DFT results

ErNbS4 [I-4m2] by MACE-MPA-0 (machine-learned potential) -> volume 25.6 Å^3/atom
GaAlN2 [Pmn21], at 6 GPa by DFT-PBE -> volume 11.1 Å^3/atom
ZrSiO4 (zirconium orthosilicate) [Cmmm] by LAK -> volume 10.5 Å^3/atom; vs experiment: ZrSiO4 (I41/amd): volume 10.99 Å³/atom (diffraction)
Cu2InGaSe4 [I-4], +2% biaxial strain in the (001) plane by DFT-PBE -> volume 24.5 Å^3/atom
KLaSn2O6 [P4/mmm], (110) in-plane biaxial strain of +1% by DFT (LDA) -> volume 13.2 Å^3/atom
Zn2InAlO5 [P63/mmc], +1% biaxial strain in the (0001) plane by MACE-MPA-0 (machine-learned potential) -> volume 12.0 Å^3/atom
Sr2HfSnO6 [I4/m] by optB88-vdW -> volume 13.9 Å^3/atom
InGa3SbAs3 [Pmm2] by PET-OMAD-S+D3(BJ) (machine-learned potential) -> volume 24.5 Å^3/atom
Hf2VC3 [P2/m] by DFT-PBEsol -> volume 11.2 Å^3/atom
HfZr3S8 [I-42m] by SevenNet-l3i5 (machine-learned potential) -> volume 21.2 Å^3/atom
AgCuS (silver copper sulfide) [P4/nmm], (100) in-plane biaxial strain of +3.6% by DFT-PBEsol -> volume 15.6 Å^3/atom; vs experiment: unstrained AgCuS (Pmc21): volume 17.58 Å³/atom (13 K, diffraction)
Sn2GePb [P-4m2] by DFT (r2SCAN) -> volume 33.5 Å^3/atom
In4Ga3As3Sb4 [Cm], at 1.5 gigapascals by PET-OMat-S (machine-learned potential) -> volume 29.7 Å^3/atom
La2PtSi6 [Amm2], (001) in-plane biaxial strain of -1.6% by PET-OMat-S (machine-learned potential) -> volume 20.2 Å^3/atom
C11b niobium disilicide, (001) in-plane biaxial strain of +1% by DFT (r2SCAN) -> volume 14.8 Å^3/atom; vs experiment: unstrained NbSi2 (P6222): volume 14.60 Å³/atom (diffraction)
Cs5Sr2As3 [I4/mmm], -0.75% biaxial strain in the (100) plane by PET-MAD-S 1.6 (machine-learned potential) -> volume 41.8 Å^3/atom
P2Te3 [Pnma], (100) in-plane biaxial strain of -1% by PBE+D3(BJ) -> volume 25.2 Å^3/atom
Au2AgSn [P-6m2], (0001) in-plane biaxial strain of +0.8% by DFT-PBEsol -> volume 21.4 Å^3/atom
ZrTiO4 [Pc], -0.75% uniaxial strain along [100] by PET-MAD-S 1.6+D3(BJ) (machine-learned potential) -> volume 10.8 Å^3/atom
Tl2CdGeTe4 [I-42m], uniaxial strain ε = +1% along [001] by DFT-PBEsol -> volume 30.3 Å^3/atom; vs experiment: unstrained Tl2CdGeTe4 (I-42m): volume 31.08 Å³/atom (175 K, diffraction)
SiGe [P3m1], +1.5% biaxial strain in the (11-20) plane by MACE-MPA-0 (machine-learned potential) -> volume 22.2 Å^3/atom
MnCo3 [Pm-3m] by DFT-PBEsol -> volume 10.3 Å^3/atom
Cs2Na2VO4 [C2/m] by PBE+U -> volume 18.8 Å^3/atom
TaNb3P4 [C2], -2% uniaxial strain along [100] by DFT (LDA) -> volume 15.2 Å^3/atom